{"compound": "WRu3", "space_group": "I4/mmm", "system": "(100) surface plane, 7.6 Å thick layer", "method": "r²SCAN", "average distance from each atom to its closest neighbor [Å]": 2.571, "z_max − z_min of the slab's atomic positions [Å]": 5.642, "separation of the closest pair of atoms [Å]": 2.541}
{"compound": "MoSi2-type Ti2Pd", "system": "Hf_Ti, site fraction 1/18", "method": "rev-vdW-DF2", "remark": "doubtful: it includes the strain energy of another functional's geometry", "energy of substitution [eV]": 0.04}
{"compound": "Co3NiCu6", "space_group": "C2", "method": "SevenNet-0 (machine-learned potential)", "arithmetic mean of the Voigt and Reuss shear moduli [GPa]": 43.87, "Young's modulus E in the Hill approximation [GPa]": 120.5, "maximum zone-centre vibrational frequency of the computational cell [cm-1]": 253.1, "alloy formation enthalpy from the Immm parent compounds Co2Cu3 and Ni2Cu3 [meV/atom]": 15.67, "VRH Poisson's ratio": 0.373, "longitudinal acoustic velocity (polycrystalline average) [km/s]": 4.900}
{"compound": "Sc3CoCu2", "space_group": "P4/mmm", "system": "Ti_Sc (14-fold site), site fraction 1/12", "method": "GGA-PBEsol", "DOS within ~0.4 eV of EF [states/eV per atom]": 0.819, "near-EF spin polarization [%]": -0.79}
{"compound": "AuSnBi", "space_group": "F-43m", "system": "(110) surface, 12.1 Å film", "method": "vdW-DF-cx", "electron work function [eV]": 4.29}
{"compound": "Ag7AuCuSn2", "space_group": "Cm", "method": "r²SCAN+SOC", "DOS within ~0.4 eV of EF [states/eV per atom]": 0.278}
{"compound": "Ir3Si7", "space_group": "Im-3m", "system": "V_Si^× (next to 4 Ir), 40-atom host supercell", "method": "r²SCAN+D3(BJ)", "calculated ε(lowest unoccupied) − ε(highest occupied) [eV]": 0.000}
{"compound": "In2CuMnS4", "space_group": "I-42m", "system": "Tl_In, site fraction 1/8", "method": "r²SCAN", "remark": "doubtful: the cells may differ in a second way, such as a distortion that only some of them made, so their differences needn't come from the stated change", "energy of substitution [eV]": -0.49}
{"compound": "Heusler MnCo2Si", "observed": "saturation moment per atom = 1.23 μB (L2_1 Heusler)", "method": "r²SCAN", "magnetization M [μ_B/atom]": 1.25}
{"compound": "Mg2Cd3S3Se2", "space_group": "R3m", "system": "(11-20) surface plane, 6.2 Å thick layer", "method": "HSE", "calculated Eg [eV]": 2.87}
{"compound": "Y6Si2SbTe3", "space_group": "P-1", "system": "V_Y^× (next to 3 Si and 3 Te), 36-atom host supercell", "method": "r²SCAN+SOC", "DOS within ~0.4 eV of EF [states/eV per atom]": 0.234}
{"compound": "chalcopyrite AgInS2", "system": "Ga_Ag, site fraction 1/8", "observed": "undoped AgInS2 (I-42d): band gap = 1.87 eV (300 K)", "method": "HSE", "calculated maximum gap around the Fermi energy [eV]": 0.509, "calculated ε(lowest unoccupied) − ε(highest occupied) [eV]": 0.470}
{"compound": "HgO", "space_group": "P3_221", "system": "Au_Hg, site fraction 1/12", "observed": "undoped HgO (Pnma): band gap = 2.19 eV (powder, photoconductivity)", "method": "HSE06+D3(BJ)", "remark": "doubtful", "calculated maximum gap around the Fermi energy [eV]": 1.338}
{"compound": "Ca2Ir4Ga3Al", "space_group": "P-4m2", "method": "r²SCAN", "DOS within ~0.4 eV of EF [states/eV per atom]": 0.378}
{"compound": "FeCo2Ge2", "space_group": "Pmma", "system": "Rh_Co (11-fold site), site fraction 1/12", "method": "MACE-MPA-0 (machine-learned potential)", "energy of substitution [eV]": -0.17}
{"compound": "Ba2TiRuO6", "space_group": "I4/mmm", "system": "O_i^×, 30-atom supercell, referenced to the pure elements", "method": "r²SCAN", "ΔEf [eV]": 2.24}
{"compound": "AgGaSeTe", "space_group": "I2_12_12_1", "system": "Cd_Ga, site fraction 1/8", "method": "r²SCAN+D3(BJ)", "calculated maximum gap around the Fermi energy [eV]": 0.797, "calculated ε(lowest unoccupied) − ε(highest occupied) [eV]": 0.000}
{"compound": "chalcopyrite AgInTe2", "observed": "a = 6.42, c = 12.59 Å (chalcopyrite, 298 K)", "method": "GGA-PBEsol", "lattice parameter along the a axis [Å]": 6.475, "c lattice constant [Å]": 12.62}
{"compound": "Pd4Ni4Sn3Ge", "space_group": "Cm", "method": "MACE-MPA-0 (machine-learned potential)", "arithmetic mean of the Voigt and Reuss shear moduli [GPa]": 30.37, "Young's modulus E in the Hill approximation [GPa]": 83.99, "maximum zone-centre vibrational frequency of the computational cell [cm-1]": 235.1, "alloy formation enthalpy from the P21/m parent compounds PdNiSn and PdNiGe [meV/atom]": 23.99, "VRH Poisson's ratio": 0.383, "longitudinal acoustic velocity (polycrystalline average) [km/s]": 4.058}
{"compound": "Ti2Ta2CoAl7", "space_group": "Imm2", "system": "V_Ti^× (site 1 of 2), 24-atom host supercell", "method": "r²SCAN", "mean radial shift ⟨Δr⟩ of the defect's first neighbours (negative if inward) [Å]": -0.026, "maximum host-atom displacement Δr_max [Å]": 0.194}
{"compound": "YNi2Zn3", "space_group": "P6/mmm", "system": "Y_Ni^×, 36-atom supercell, referenced to the pure elements", "method": "r²SCAN+rVV10", "ΔEf [eV]": 1.96}
{"compound": "YHfCoAs2", "space_group": "P6_3mc", "method": "r²SCAN", "lattice parameter along the a axis [Å]": 4.037, "c lattice constant [Å]": 13.25, "density [g cm⁻³]": 8.453, "average distance from each atom to its closest neighbor [Å]": 2.555, "separation of the closest pair of atoms [Å]": 2.423}
{"compound": "MgCdZn3Te5", "space_group": "Imm2", "method": "WC", "remark": "doubtful: it includes the strain energy of another functional's geometry", "formation enthalpy [eV atom⁻¹]": -0.39}
{"compound": "SrNiCuSi", "space_group": "R3m", "system": "(11-20) surface plane, 4.0 Å thick layer", "method": "optPBE-vdW", "remark": "doubtful: it includes the strain energy of another functional's geometry", "specific surface energy [J/m^2]": 1.10}